TlBa2PbO6 (R-3); r²SCAN; formation energy ΔEcp relative to the most competing phases: 84 meV/atom; Fermi-level density of states: 0.32 per eV per atom
trigonal HfTaCAs (P3̄m1); PBEsol; line resistivity at 8 nm linewidth and 300 K (square cross-section): 54.2 micro-ohm cm
rhombohedral Zr₂CN (R3̄m); r2SCAN+rVV10; total magnetic moment per atom: 0.00 μB per atom
monoclinic HgHfS₃ (C2/m); r²SCAN; high-frequency dielectric constant: 7.98
tetragonal Ba₂BeN₂ (I4/mmm), temperature: 300; Boltzmann equation in PET-MAD, on a structure that the potential relaxed and DFT didn't; relative coherence contribution to the lattice thermal conductivity at 300 K (BTE, machine-learned potential): 6 %; 4ph share of the total scattering rate of heat-carrying phonons at 300 K (phonon BTE with an ML potential): 16 %; Λ50 at 300 K (phonon BTE, MLIP): 11.8 nm
monoclinic magnesium dithiocyanate (P2₁/c); TASK; calculated min. direct gap minus Eg (TASK mGGA): 0.00 eV
cubic Na₂Pb₂O₃ (I2₁3); r²SCAN; mean atomic volume: 17.3 Å3/atom
hexagonal lithium hydride (P6₃/mmc); r²SCAN; mean atomic volume: 9.3 Å3/atom; vs experimental value: LiH (Fm-3m): volume = 8.16 Å³/atom (diffraction)
1T-platinum disulphide (P3̄m1); r²SCAN; total magnetic moment per atom: 0.00 μB per atom
trigonal Lu₂CCl₂ (P3m1); HSE06; calculated minimum direct band gap: 1.82 eV
tetragonal Rb₂TlPo₆ (P4/mmm); r2SCAN+rVV10; solar-weighted absorptance of a planar surface: 33 %; plasmonic FOM (−Re ε/Im ε) at 633 nm: 6.16; spectral reflectance at 633 nm: 70 %; daylight transmittance at a film thickness of 10 nm: 82 %; polarization contrast in reflectance at 633 nm: 74 points
Cs2LiBiO4 (Cmc21); r²SCAN; mean atomic volume: 21.3 Å3/atom
tetragonal lutetium orthoarsenate (I4₁/amd); HSE06, on the structure from r2SCAN, of the electrons alone, at long wavelengths; HSE06 refractive index: 1.807; Δn (HSE06): 0.114
LiCu2Si (Fm-3m); phonons alone in r2SCAN, at 300 K; electronic mean free path ℓ at T = 300 K calculated with r²SCAN: 18.3 nm
rhombohedral ScTiH₃ (R3m); r²SCAN; mean atomic volume: 9.5 Å3/atom
Sc2Rh5GaB2 (P4/mbm); r²SCAN; crystallographic density Dx: 8.81 g/cm^3; formation energy ΔEcp relative to the most competing phases: -106 meV/atom; atomization energy per atom: 6.01 eV atom⁻¹; Fermi-level density of states: 0.25 per eV per atom